Formula  Space group  Case  Functional  Remark  Result  measured
TiW3S5Se3  P3m1  -  r²SCAN  doubtful: it includes the strain energy of another functional's geometry  heat of formation -0.9 eV/atom  -
MoSe2  -  2D sheet, uniaxial strain εyy = +1.2%, y in-plane and ⊥ shortest lattice vector  LDA  -  VBM depth below vacuum 5.4 eV  -
ordered In0.5Al0.5N  P4/mmm  -  MACE-MPA-0 (machine-learned potential)  -  heat of formation -0.2 eV/atom  -
SnInPd  P3m1  -  PET-OMat-S (machine-learned potential)  -  bulk modulus B0 64 GPa  -
InLa3  P63/mmc  (10-10) plane strained biaxially by -3.6%  AM05  -  average DOS within approximately ±0.2 eV of the Fermi level 1.217 states/eV per atom  -
BiAgO2  C2/c  -  r²SCAN  -  atomic volume 16 A^3/atom  -
GeS  R3m  -  LDA (VWN)  -  computed band-gap energy 0.4 eV  GeS (Pnma): band gap = 1.65 eV
NaCuSe  P4/nmm  -  PBEsol  -  atomic volume 18 A^3/atom  volume = 19.11 Å³/atom (diffraction)
zincblende HgS  -  -  PBE+D3  without LO-TO splitting  top zone-centre optical mode 176 cm⁻¹  HgS (F-43m): highest zone-centre phonon = 177 cm⁻¹ (film, optical spectra)
YLaAl2O6  P-3m1  -  mBJ  -  hole effective mass (harmonic mean over directions) 2.391 mₑ  -
zincblende CdSe  -  (001) plane strained biaxially by +2%  PBE  -  hole effective mass (harmonic mean over directions) 0.119 mₑ; E(ε) − E(0) 2.713 meV/atom; direction-averaged in-plane stress σip (positive for tension) 0.791 GPa  unstrained CdSe (P63mc): hole mass = 0.6 m_e (density-of-states)
ZrMg4N4  P-43m  -  PBEsol  -  computed band-gap energy 2.4 eV  -